Computed values

| Formula | Space group | System | Method | Volume [Å³ per atom] | experiment |
|---|---|---|---|---|---|
| ordered Ga0.5Al0.5P | P3m1, #156 | - | DFT (PBEsol) | 20.6 | - |
| LiNbWO6 | R3 | - | PET-OMat-S (machine-learned potential) | 12.2 | LiNbWO6 (P-421m): volume = 11.29 Å³/atom (diffraction) |
| Cd2SiMoO7 | Cm | - | DFT (PBEsol) | 13.7 | - |
| wurtzite AlN | P63mc | - | WC | 10.5 | volume = 10.43 Å³/atom (diffraction) |
| KLaZrTiO6 | F-43m, #216 | - | LAK | 13.3 | - |
| ordered Ta0.8Nb0.2C | R-3m, #166 | - | SevenNet-0 (machine-learned potential) | 11.3 | - |
| ScInO3 | P63/mmc, #194 | (10-10) in-plane biaxial strain of -1.5% | CHGNet 0.3.0 (machine-learned potential) | 13.1 | - |
| Pb4ZnSe5 | I4/mmm, #139 | - | DFT (PBEsol) | 26.9 | - |